Computed values

| Compound | Symmetry | Case | Functional | Remark | Energy of formation [eV per atom] | measured |
|---|---|---|---|---|---|---|
| Cs1 K1 Se3 | #36 | - | r2SCAN | doubtful: it includes the strain energy of another functional's geometry | -0.97 | - |
| Mo1 Se3 Te1 W1 | #10 | ultrathin sheet, 1L | PBE+D3(BJ) | - | -0.38 | - |
| γ-AlH3 | - | - | PET-OMAD-S (machine-learned potential) | - | -0.01 | formation enthalpy = -7.1 kJ/mol (powder, DSC) |
| Ba3SrNb2O9 | P-3m1 | - | PBE | - | -2.90 | - |
| S6 Sc2 Sr3 | #139 | - | PBE | doubtful: it includes the strain energy of another functional's geometry | -1.94 | - |
| Al1 N3 Sc1 Y1 | #9 | - | r2SCAN | - | -1.75 | - |
| Cd2 S3 Se2 Zn3 | #160 | - | LAK | doubtful: it includes the strain energy of another functional's geometry | -0.90 | - |
| B2 Co1 Ni1 | #38 | - | PBE | doubtful: it includes the strain energy of another functional's geometry | -0.30 | - |
| InGaAl4P6 | C222 | - | PW91 | doubtful: it includes the strain energy of another functional's geometry | -0.55 | - |
| InGaN2 | I-42d | - | PBEsol | doubtful: it includes the strain energy of another functional's geometry | -0.41 | - |
| Si1 Sn1 | #1 | - | r2SCAN | doubtful: it includes the strain energy of another functional's geometry | 0.28 | - |
| Mg4 O8 Si1 Sn1 | #216 | - | PBEsol | - | -2.53 | - |
| Ag2 Cu1 Rh1 | #65 | - | PET-OMat-S (machine-learned potential) | - | 0.20 | - |
| CuPt-ordered In2PAs | R3m | - | PBE | doubtful: it includes the strain energy of another functional's geometry | -0.21 | - |
| Lu2 O7 Sc1 Ta1 | #40 | - | WC | doubtful: it includes the strain energy of another functional's geometry | -3.60 | - |
| Mo1 Si4 W1 | #12 | - | PET-OMAD-S (machine-learned potential) | - | -0.52 | - |
| C1 Ge1 Sn14 | #216 | - | LDA | doubtful: it includes the strain energy of another functional's geometry | 0.24 | - |
| O5 Ti1 W1 | #31 | - | r2SCAN | - | -2.65 | - |
| PbBr2 | R-3m | sheet, 1 layer | PET-MAD-S 1.6 (machine-learned potential) | doubtful: it includes the strain energy of another functional's geometry | -1.16 | - |
| Mo1 Ni2 Pt2 Ti1 | #8 | - | r2SCAN | doubtful: it includes the strain energy of another functional's geometry | -0.48 | - |
| O6 Ti3 Y1 | #146 | - | SevenNet-l3i5 (machine-learned potential) | - | -3.00 | - |
| C14 ScOs2 | - | - | PBE | - | -0.37 | - |
| La2FeO2S2 | C2/m | - | PBEsol | - | -2.28 | - |
| SiGe | Ama2 | - | r2SCAN | - | 0.01 | - |
| Ga3AlSb2As2 | Pm | - | PET-OMat-S (machine-learned potential) | - | -0.25 | - |
| M'-YTaO4 | - | - | PBE | - | -3.26 | formation enthalpy = -2067 kJ/mol (M' monoclinic, powder, 298 K, oxide melt solution calorimetry with literature oxide enthalpies) |
| Ge1 Si1 Ti1 | #22 | - | PBE | doubtful: it includes the strain energy of another functional's geometry | -0.45 | - |
| Cd1 Mg1 O4 Zn2 | #8 | - | PBE+D3(BJ) | doubtful: it includes the strain energy of another functional's geometry | -1.61 | - |
| SrCaSn2O6 | I-42m | - | PBE | - | -2.20 | - |
| Al1 As3 Ga1 In4 P3 | #8 | - | PBEsol | - | -0.25 | - |
| In4Te2SeS | Pm | sheet, 1 layer | PET-MAD-S 1.6+D3(BJ) (machine-learned potential) | - | -0.49 | - |
| In5 Sb3 | #139 | - | PET-OMAD-S (machine-learned potential) | - | 0.04 | - |